Simulation summary

Compound & Symmetry & Case & Functional & Remark & Result & experiment \\
\hline
Sm$_3$Fe$_{13}$B$_2$ & P6/mmm, no. 191 & - & PBE & 4f levels left out & computed E$_{CBM}$ − E$_{VBM}$ over the mesh k-points only (may exceed the true E$_g$, taken as 0 if below 0.1 eV) 0.00 eV & - \\
WTiAl$_{10}$ & P312, no. 149 & -2% uniaxial strain along [0001] & PET-OMAD-S (machine-learned potential) & - & strain-induced change in total energy 4.040 meV/atom; uniaxial normal stress (compression negative) -4.229 GPa & - \\
GeCrTe$_3$ & - & nanosheet, +2% biaxial strain in its plane & PBE & - & highest spin magnetic moment among all atomic sites 2.880 Bohr magnetons; strain-induced change in total energy 6.459 meV/atom; average in-plane stress (tensile positive) 1.317 N/m & - \\
ordered ZnSe$_{0.5}$Te$_{0.5}$ & - & nanosheet, on the lattice of Sn2SeTe & HSE06 & doubtful: a control may not isolate what it is meant to, or may not be quite as described & computed lowest direct bandgap 2.422 eV & - \\
In$_3$Hg$_5$O$_4$ & Cm, no. 8 & - & PBE & - & N(E) within ~0.4 eV of E$_F$ 0.260 states/eV per atom & - \\
211 MAX phase Nb$_2$AlC & - & - & r²SCAN & - & E$_f$ -0.63 eV/atom & - \\
K$_2$ClF & P4/mmm, no. 123 & - & LDA & - & elastic tensor component C$_{13}$ 8.73 GPa; elastic tensor component C$_{33}$ 67.00 GPa; elastic tensor component C$_{44}$ 8.32 GPa; Hill-averaged Poisson ratio 0.281; aggregate compressional wave velocity V$_P$ 4.502 km/s; transverse wave speed c$_T$ in a polycrystalline solid 2.486 km/s & - \\
Ag2ZnSiSe4 & C2 & C2 order & LDA & doubtful: it includes the strain energy of another functional's geometry & total energy with respect to the I$\bar{4}$-ordered phase 89.42 meV/atom & - \\
B$_3$PAs$_2$ & Imm2, no. 44 & +1.6% biaxial strain in the (100) plane & PBEsol & - & mean atomic volume 13.3 A^3/atom & - \\
Cs$_3$ZnCl$_5$ & I4/mcm, no. 140 & +3% uniaxial strain along [110] & PBEsol & - & computed VBM–CBM gap 4.35 eV & - \\
Hf2GeSiO8 & I-4m2 & - & HSE06@PBE & - & computed VBM–CBM gap 6.81 eV & - \\
ordered Mg$_{0.25}$Cd$_{0.25}$Zn$_{0.5}$Te & Cm, no. 8 & - & PBE+D3(BJ) & - & electron effective mass m* 0.11 m_e & - \\
Si3GeO8 & Pmmm & - & r²SCAN & - & E$_f$ -2.63 eV/atom & - \\
MnZnTe2 & P-4m2 & - & PBE & not the ground state & highest spin magnetic moment among all atomic sites 4.200 Bohr magnetons & - \\
strontium cobalt vanadate & R$\bar{3}$, no. 148 & - & PBE+U & - & mean atomic volume 12.7 A^3/atom & - \\
ZrTiSi2 & Pmc21 & +2% uniaxial strain along [100] & LDA & - & mean atomic volume 15.9 A^3/atom & - \\
ordered Ga$_{0.75}$Al$_{0.25}$P & Amm2, no. 38 & +2% biaxial strain in the (001) plane & PBEsol+D3 & - & electron effective mass m* 0.31 m_e & - \\
YScSi$_2$O$_7$ & C2, no. 5 & +3.6% biaxial strain in the (001) plane & PBEsol & doubtful & electron effective mass m* 0.89 m_e & - \\
Ca$_2$PH & P3m1, no. 156 & on the lattice of Sr2PH & vdW-DF-cx & - & computed lowest direct bandgap 2.187 eV & - \\
ordered CsCl$_{0.5}$Br$_{0.5}$ & R$\bar{3}$m, no. 166 & - & PET-OMat-S+D3(BJ) (machine-learned potential) & - & bulk elastic modulus 12 GPa & - \\
K$_2$AuAs & Cmcm, no. 63 & +2% biaxial strain in the (001) plane, other dimensions held & PBEsol & without LO-TO splitting & highest phonon wavenumber at q = 0 (without LO–TO splitting) 209 cm⁻¹ & - \\
Janus SnSSe & - & - & PET-OMAD-S+D3(BJ) (machine-learned potential) & - & mean atomic volume 22.3 A^3/atom & - \\
MgAl & R$\bar{3}$m, no. 166 & +1.5% uniaxial strain along [1-100] & MS2 & - & N(E) within ~0.2 eV of E$_F$ 0.412 states/eV per atom; mean Fermi speed 11.48 10⁵ m/s & - \\
ilmenite-type LiTaO3 & R-3 & - & HSE06@PBE & - & computed VBM–CBM gap 6.22 eV & LiTaO3 (near-stoichiometric ferroelectric LiTaO3, R3c): optical gap 4.7 eV (UV-visible-NIR absorption) \\
Ta$_3$S$_2$ & Aem2, no. 39 & - & PBE & - & a-axis lattice constant 7.525 Å; b-axis lattice constant 17.39 Å; c-axis lattice parameter 5.648 Å; theoretical density 10.91 g/cm3; mean nearest-neighbor separation 2.489 Å & a = 7.478, b = 17.222, c = 5.605 Å (diffraction, on the paper's own axes) \\
La$_4$Mn$_3$CoSi$_4$ & Pmm2, no. 25 & - & PBEsol & - & total magnetic moment per atom 0.33 μB per atom & - \\
gamma-molybdenum monocarbide & P$\bar{6}$m2, no. 187 & - & r²SCAN & - & N(E) within ~0.2 eV of E$_F$ 0.198 states/eV per atom; mean Fermi speed 5.757 10⁵ m/s & - \\
ordered CuZnAs$_{0.25}$P$_{0.75}$ & P$\bar{4}$3m, no. 215 & -1.5% biaxial strain in the (001) plane & LDA & doubtful & strain-induced change in total energy 1.675 meV/atom & - \\
h-magnesium monoxide & - & - & PBE & - & ε(0) 7.4 & MgO (periclase, Fm-3m): static permittivity 9.8 \\
TiSnS4 & - & sheet & HSE06 & - & IP 7.00 eV & - \\
ScZn$_2$Se$_3$F & P$\bar{6}$m2, no. 187 & - & PET-MAD-S 1.6 (machine-learned potential) & - & mean atomic volume 17.6 A^3/atom & - \\
ordered Hf$_{0.5}$Zr$_{0.5}$S$_{1.5}$Se$_{0.5}$ & P3m1, no. 156 & +2% uniaxial strain along [0001], other dimensions held & HSE06@PBE & - & computed VBM–CBM gap 1.22 eV & - \\